Compound; Space group; Method; Result; measured
Ti2Nb2S5; R3m; r²SCAN+D4; computed energy band gap 0.0 eV; -
lithium manganate; Pmc21; r²SCAN+U; volume 10 A^3/atom; LiMn2O4 (Fd-3m): volume = 10.01 Å³/atom (diffraction)